Computed values

[MS-B86bl] MoPd2 (0001) [R-3m, rhombohedral], 6.7-Å-thick slab: DOS near EF (about ±0.2 eV) = 1.060 states/eV per atom
[r2SCANh] Ge2VF8 [C2/m, monoclinic], neutral vacant F site (Va(F)) (next to 1 Ge), 33-atom host supercell: theoretical maximum gap around the Fermi energy = 1.187 eV, theoretical occupied-unoccupied gap = 0.190 eV, total spin moment ms of the cell = 4 Bohr magnetons, highest spin magnetic moment among all atomic sites = 1.353 Bohr magnetons
[r²SCAN] Zr2VAl3 [R-3m, rhombohedral], Si dopant on an Al site (Si(Al)), on 1 of 12 sublattice sites: length of lattice vector a = 5.297 Å, cell parameter along the c axis = 12.91 Å, ⟨dNN⟩ (dopant site, 6-fold coordination) = 2.612 Å, per-atom volume change ΔV/V0 = -1.015 %
[MACE-MPA-0+D3(BJ) (machine-learned potential)] InSiCN [P3m1]: V/N = 12.5 Å3/atom
[PBEsol+DMFT] vanadyl molybdate (VMoO5) [P4/n, tetragonal], Hf dopant on a Mo site (Hf(Mo)), on 1 of 4 sublattice sites: largest long-lived d-shell local moment in the paramagnetic state = 0.252 Bohr magnetons, largest instantaneous d-electron local moment = 1.512 Bohr magnetons
[PBEsol] Ba2Ag [P31m, trigonal]: DOS near EF (about ±0.4 eV) = 1.146 states/eV per atom
[HSE06] Ta5Ni8 (10-11) [R-3m, rhombohedral], 8.1-Å-thick slab: DOS near EF (about ±0.2 eV) = 0.646 states/eV per atom
[PET-OMat-S (machine-learned potential)] Zr2Ir2CoNiAl2 [P-4m2, tetragonal], neutral vacant Zr site (Va(Zr)), relative to the pure elements, supercell of 32 atoms: defect formation enthalpy ΔHf = 2.86 eV
[HSE06] YAu8Al2 [C2/m], (110) surface, 4.0 Å film: work function φ = 4.45 eV
[SevenNet-l3i5 (machine-learned potential)] Ir3Ni7 [C2/m, monoclinic] (remark: without LO-TO splitting): highest optical phonon frequency at Γ = 273 1/cm
[HISS] L12 Fe3Pt, Zn dopant on a Pt site (Zn(Pt)), doped with 11.1% zinc (remark: doubtful: the cells may be in different spin or electronic states, so their differences needn't come from the stated change): DOS near EF (about ±0.4 eV) = 0.310 states/eV per atom, spin polarization near the Fermi level = -49.84 %, total spin moment ms of the cell = 87.58 Bohr magnetons, highest spin magnetic moment among all atomic sites = 3.335 Bohr magnetons
[HISS] MoCoNi2Si5 (100) [I-4m2, tetragonal], 7.5-Å-thick slab: theoretical bandgap = 0.00 eV
[r²SCAN] Ti5In2As [Fmmm]: V/N = 17.3 Å3/atom
[LDA] Mg4Ga2N [I41/amd], (110) surface, 7.5 Å film: work function φ = 3.79 eV
[r²SCAN] Ni8N [Fm-3m, cubic]: length of lattice vector a = 7.147 Å; vs observed: Ni8N (Fm-3m): a = 7.25 Å (film, electron diffraction)
[PBEsol] La3Pd2Pt2Ga4 [Immm, orthorhombic]: V/N = 20.7 Å3/atom
[optB88-vdW] CaPt2Ga2 (100) [I4/mmm, tetragonal], 8.2-Å-thick slab (remark: doubtful: it includes the strain energy of another functional's geometry): surface energy = 1.14 J/m2
[TASK] BNbO4 [F-43m, cubic], P dopant on an O site (P(O)), on 1 of 16 sublattice sites: theoretical maximum gap around the Fermi energy = 1.750 eV, theoretical occupied-unoccupied gap = 1.750 eV
[HISS] Pd6SiSb2 [P31m, trigonal], As dopant on a Sb site (As(Sb)), on 1 of 12 sublattice sites: DOS near EF (about ±0.4 eV) = 0.254 states/eV per atom
[r²SCAN] Y2Rh3Cu [R-3m, rhombohedral], Ag dopant on a Cu site (Ag(Cu)), on 1 of 4 sublattice sites: ΔE_sub = 0.59 eV
[r²SCAN] WCr2BiO8 [Cmmm], neutral O vacancy (next to 2 Cr), 24-atom cell: DOS near EF (about ±0.4 eV) = 0.046 states/eV per atom, spin polarization near the Fermi level = 91.96 %, total spin moment ms of the cell = 12 Bohr magnetons, highest spin magnetic moment among all atomic sites = 2.813 Bohr magnetons
[r2SCAN+SOC] BaAuIn2Ge (100) [I4mm, tetragonal], 7.0-Å-thick slab: theoretical bandgap = 0.00 eV
[HISS] Ba2Au3Si [Pmm2, orthorhombic], Ga dopant on an Au site (Ga(Au)) (next to 2 Si), on 1 of 12 sublattice sites: DOS near EF (about ±0.4 eV) = 0.413 states/eV per atom
[r²SCAN] Mg14YSn [P-6m2, hexagonal], neutral vacant Mg site (Va(Mg)) (next to 10 Mg and 2 Y), 32-atom host supercell: average outward relaxation of the first-neighbor shell around the defect = -0.016 Å, max. displacement of host atoms = 0.159 Å